Calculated properties

## Co2MnSiO6 (R3)
r2SCAN+U results
volume: 9 Å³ per atom

## silver antimonate (AgSbO3) (F-43m)
r2SCANh results
volume: 13 Å³ per atom
experimental value: AgSbO3 (Fd-3m): volume = 13.44 Å³/atom (298 K, diffraction)

## zircon-type yttrium chromate(V)
r2SCAN+U results
volume: 13 Å³ per atom
experimental value: volume = 13.17 Å³/atom (diffraction)

## Mn2Zn3Sb4 (Cm)
r2SCAN+rVV10 results
volume: 23 Å³ per atom

## Sc2TeSe (R3m)
DFT (r2SCAN) results
volume: 23 Å³ per atom

## CuMgCrTe3 (R3m)
r2SCAN+rVV10 results
volume: 24 Å³ per atom

## LaO2 (C2/m)
DFT (r2SCAN) results
volume: 16 Å³ per atom

## NbVMn6 (P4/mmm)
DFT (r2SCAN) results
volume: 15 Å³ per atom

## ZnGeAs2 (F-43m)
r2SCAN+rVV10 results
volume: 22 Å³ per atom
experimental value: ZnGeAs2 (I-42d): volume = 22.40 Å³/atom (diffraction)

## Li2C2O4·8H2O (P-1)
r2SCAN+rVV10 results
volume: 7 Å³ per atom

## CaBe(CO3)2 (C2221)
DFT (r2SCAN) results
volume: 13 Å³ per atom

## TiWN2 (Pc)
DFT (r2SCAN) results
volume: 10 Å³ per atom

## BaGe2O4 (P-1)
DFT (r2SCAN) results
volume: 17 Å³ per atom

## Cu2AgIn3 (R-3m)
DFT (r2SCAN) results
volume: 19 Å³ per atom

## beta-platinum(IV) oxide
r2SCAN+U results
volume: 11 Å³ per atom

## Fe2ScSbS5 (C2/m)
HSE06+D3 results
volume: 19 Å³ per atom

## CuSiO (C2), non-spin-polarized
DFT (r2SCAN) results
volume: 14 Å³ per atom

## CaHg3As6O18Br2 (P1)
r2SCAN+rVV10 results
volume: 14 Å³ per atom

## CuHfO3 (P63cm)
r2SCAN+U results
volume: 11 Å³ per atom

## Si3S4 (P212121)
DFT (r2SCAN) results
volume: 25 Å³ per atom

## BaZr2F10 (C2/c)
DFT (r2SCAN) results
volume: 15 Å³ per atom
experimental value: volume = 14.96 Å³/atom (diffraction)

## YAu3O3 (I4132)
DFT (r2SCAN) results
volume: 20 Å³ per atom

## Al2C (P-3)
DFT (r2SCAN) results
volume: 13 Å³ per atom

## In2WO3 (Cmcm)
DFT (r2SCAN) results
volume: 18 Å³ per atom

## VOF (P2/m)
r2SCAN+U results
volume: 11 Å³ per atom

## SiSeF8 (P3)
r2SCAN+rVV10 results
volume: 14 Å³ per atom

## Cu2RuWO6 (R-3)
DFT (r2SCAN) results
volume: 10 Å³ per atom

## Fe5Be19Al5B (R3m)
DFT (r2SCAN) results
volume: 9 Å³ per atom

## LaCrGeO5 (C2/c)
DFT (r2SCAN) results
volume: 13 Å³ per atom

## Cr3Mn3In2 (Amm2)
DFT (r2SCAN) results
volume: 17 Å³ per atom

## VCuSi (C2/c)
DFT (r2SCAN) results
volume: 13 Å³ per atom

## Co2ClF3 (P2/m)
r2SCAN+U+rVV10 results
volume: 14 Å³ per atom